{"compound": "Li2GeWO6", "space_group": "R-3", "system": "+3.6% biaxial strain in the (10-10) plane", "method": "PET-OMat-S (machine-learned potential)", "V/N [A^3/atom]": 10}
{"compound": "HfGeO4", "space_group": "P-421m", "method": "SevenNet-l3i5 (machine-learned potential)", "V/N [A^3/atom]": 11, "experimental value": "HfGeO4 (I41/a): volume = 10.34 Å³/atom (diffraction)"}
{"compound": "MgCd2Se3", "space_group": "P3m1", "system": "+3% uniaxial strain along [1-100]", "method": "r2SCAN0", "computed minimum direct band gap [eV]": 2.902}
{"compound": "copper difluoride", "system": "ultrathin sheet, on the lattice of AgF2", "method": "r²SCAN", "maximum atom-resolved spin moment [μB]": 0.753}
{"compound": "Hf2Zr2S3Se5", "space_group": "P3m1", "system": "+1% biaxial strain in the (0001) plane", "method": "PBE+D3(BJ)", "lattice strain perpendicular to the (0001) planes [%]": -0.417}
{"compound": "NbVO4", "system": "ultrathin sheet", "method": "DFT-LDA", "mean density of states in a window of roughly ±0.2 eV centred on EF [states/eV per atom]": 0.613}
{"compound": "AlScGaInO6", "space_group": "Cm", "system": "-1.2% biaxial strain in the (001) plane", "method": "GGA-PBE", "electron band mass [m_0]": 0.35}
{"compound": "lead zirconate titanate 50/50", "space_group": "Pmm2", "method": "r²SCAN", "remark": "doubtful", "electron band mass [m_0]": 1.11}
{"compound": "scandium orthoaluminate", "space_group": "R3c", "method": "r²SCAN", "computed bandgap [eV]": 5.2}
{"compound": "CoNaF4", "space_group": "Cmmm", "system": "-1.5% biaxial strain in the (001) plane", "method": "GGA-PBE", "maximum atom-resolved spin moment [μB]": 3.195}
{"compound": "Y4As2Te3", "space_group": "P-6m2", "method": "GGA-PBE", "minimum optical phonon frequency ω_min at the Γ point (imaginary modes negative) [1/cm]": -28.96}
{"compound": "ordered W0.5Mo0.5N", "space_group": "P6_3/mmc", "system": "+3% uniaxial strain along [1-100]", "method": "DFT-LDA", "remark": "doubtful", "strain energy [meV atom⁻¹]": 13.92}
{"compound": "Pb5Zn3O8", "space_group": "P4mm", "system": "on the lattice of Zn3Sn5O8", "method": "PBE+D3(BJ)", "average nearest-neighbour interatomic distance [Å]": 2.164, "average distance from the Pb site to its 4 nearest neighbors [Å]": 2.305}
{"compound": "VCu2KSe4", "space_group": "Ama2", "system": "-2% biaxial strain in the (100) plane", "method": "MACE-MPA-0 (machine-learned potential)", "strain energy [meV atom⁻¹]": 2.974, "mean in-plane stress (negative in compression) [GPa]": -0.950}
{"compound": "ordered Zr0.75Hf0.25O2", "space_group": "Pmm2", "method": "GGA-PBEsol", "a [Å]": 3.579, "b-axis lattice constant [Å]": 7.155, "c-axis lattice parameter [Å]": 5.165, "crystal density [g cm⁻³]": 7.285, "average nearest-neighbour interatomic distance [Å]": 2.070, "shortest bond length from Hf to its first coordination sphere [Å]": 2.062}
{"compound": "FeRuSr3O7", "space_group": "I4mm", "method": "PBE+U", "maximum atom-resolved spin moment [μB]": 4.160}
{"compound": "magnesite (magnesium carbonate)", "system": "at 5 GPa", "method": "GGA-PBEsol", "a [Å]": 4.605, "c-axis lattice parameter [Å]": 14.55, "crystal density [g cm⁻³]": 3.144, "average nearest-neighbour interatomic distance [Å]": 1.444, "average distance from the Mg site to its 6 nearest neighbors [Å]": 2.065, "experimental value": "MgCO3 (magnesite, R-3c) at ambient pressure: a = 4.635, c = 15.034 Å (298 K, X-ray powder diffraction), density = 3 g/cm³ (288 to 293 K)"}
{"compound": "Ti2LaKO6", "space_group": "Fm-3m", "system": "on the lattice of KLaHf2O6", "method": "r²SCAN", "incompressibility [GPa]": 91}
{"compound": "Al4Se3", "space_group": "R-3m", "method": "LDA (VWN)", "mean density of states in a window of roughly ±0.2 eV centred on EF [states/eV per atom]": 0.369}
{"compound": "ordered Ga0.5Al0.5N", "space_group": "R3m", "method": "MS2", "computed bandgap [eV]": 2.9}
{"compound": "Au2Y", "space_group": "I4/mmm", "method": "AM05", "mean density of states in a window of roughly ±0.2 eV centred on EF [states/eV per atom]": 0.355, "mean Fermi velocity ⟨vF⟩ [10⁵ m/s]": 6.629}
{"compound": "Sn6S5Se", "space_group": "P-3m1", "system": "on the lattice of Pb6S5Se", "method": "HSEsol", "remark": "doubtful: the step to a band edge, which was taken from another method's bands, may not hold here", "computed bandgap [eV]": 0.0}
{"compound": "AlGaIn2S6", "space_group": "P-6m2", "method": "PBE0@PBE", "computed bandgap [eV]": 2.0}
{"compound": "NiCoSi2", "space_group": "Pmm2", "method": "GGA-PBEsol", "V/N [A^3/atom]": 11}
{"compound": "ordered AlP0.375As0.625", "space_group": "R3m", "method": "GGA-PBEsol", "electron band mass [m_0]": 0.32}
{"compound": "W8Ti2ZrHf", "space_group": "P3m1", "method": "r²SCAN", "mean density of states in a window of roughly ±0.4 eV centred on EF [states/eV per atom]": 0.507}
{"compound": "caesium hexafluorobismuthate", "space_group": "R-3", "system": "-0.5% biaxial strain in the (0001) plane", "method": "GGA-PBE", "strain energy [meV atom⁻¹]": 0.357, "mean in-plane stress (negative in compression) [GPa]": -0.137}
{"compound": "Al2ScBSb4", "space_group": "P3m1", "method": "PET-OMAD-S (machine-learned potential)", "V/N [A^3/atom]": 27}
{"compound": "gamma-indium(II) selenide", "method": "optB88-vdW", "remark": "without LO-TO splitting", "highest Γ-point phonon frequency [1/cm]": 215, "experimental value": "highest zone-centre phonon = 227 cm⁻¹ (gamma (layered), Raman)"}
{"compound": "orthorhombic strontium zirconium trioxide", "space_group": "Pnma", "method": "GGA-PBE", "computed minimum direct band gap [eV]": 3.630}
{"compound": "Sn2CGe", "space_group": "R3m", "method": "r²SCAN", "mean density of states in a window of roughly ±0.2 eV centred on EF [states/eV per atom]": 0.304, "mean Fermi velocity ⟨vF⟩ [10⁵ m/s]": 10.02}
{"compound": "VTiSi4", "space_group": "Amm2", "method": "DFT-LDA", "a [Å]": 3.527, "b-axis lattice constant [Å]": 3.432, "c-axis lattice parameter [Å]": 12.97, "crystal density [g cm⁻³]": 4.468, "average nearest-neighbour interatomic distance [Å]": 2.451}